monoclinic MgV$_3$O$_9$ (space group C2/c) / HSE06 / calculated minimum vertical gap between the valence and conduction bands 1.17 eV
cubic Ni$_2$AlSi (space group Fm$\bar{3}$m) / PBEsol / bulk modulus 198 GPa
MgAuInSe2 (space group P21/m) / PET-MAD, harmonic, on a structure that the potential relaxed and DFT didn't / lowest Γ-point optical phonon frequency from a machine-learned potential (negative if imaginary) -12 1/cm / highest Γ-point phonon frequency without LO-TO splitting (machine-learning potential) 324 1/cm / lowest phonon frequency at cell-doubling wavevectors from a machine-learning potential (negative if imaginary) -12 1/cm / most negative phonon frequency (MLIP, 0 if no imaginary modes) -12 1/cm / maximum phonon frequency (machine-learning potential) 324 1/cm
orthorhombic ThMn$_2$Ni$_3$ (space group Cmmm) / r2SCAN / maximum local moment m$_{max}$ 3.50 μ_B / saturation magnetization 0.00 T / magnitude of the spin polarisation of the Fermi-level density of states 0.00 % / lowest energy among non-FM spin configurations, referenced to FM -5 meV per magnetic atom
monoclinic Zn$_2$MnWS$_6$ (space group C2) / r2SCAN+rVV10 / mass density 4.12 g/cm^3 / energy relative to competing phases 232 meV atom⁻¹ / atomization energy per atom 4.04 eV per atom
K3SmSb2 (space group Ibam, No. 72) / r2SCAN+rVV10 / volume 42.7 Å3/atom
cubic ZrCo$_4$In (space group F$\bar{4}$3m) / r2SCAN / formation enthalpy -0.17 eV per atom
Bi2GeSe5 (space group C2/c) / r2SCAN+rVV10 / formation enthalpy -0.31 eV per atom
trigonal CaTiVCoCu (space group P$\bar{3}$m1) / r2SCAN (remark: the magnetic order is undecided) / maximum local moment m$_{max}$ 1.42 μ_B / saturation magnetization 0.00 T / magnitude of the spin polarisation of the Fermi-level density of states 0.00 %
orthorhombic K$_5$HfO$_3$N (space group Pbca) / r2SCAN+rVV10 / net magnetic moment μ 0.00 μB per atom
orthorhombic RbCeHgO$_3$ (space group Amm2) / r2SCAN / formation enthalpy -2.29 eV per atom
orthorhombic SrNb (space group Cmcm) / r2SCAN / formation enthalpy 0.83 eV per atom
triclinic BiP$_2$O$_6$F (space group P$\bar{1}$) / r2SCAN+rVV10 / energy relative to competing phases 4 meV atom⁻¹ / atomization energy per atom 5.03 eV per atom
orthorhombic Mg$_3$ZrO$_5$ (space group Pmma) / r2SCAN / formation enthalpy -3.17 eV per atom
Pd2Al3O7 (space group P3) / r2SCAN / elastic shear modulus 107 GPa / Young's modulus (Y) 275 GPa
wurtzite ZnO (space group P6$_3$mc), no spin / r2SCAN / volume 11.8 Å3/atom; vs experiment: ZnO (P63mc): volume = 11.90 Å³/atom (293 K, diffraction)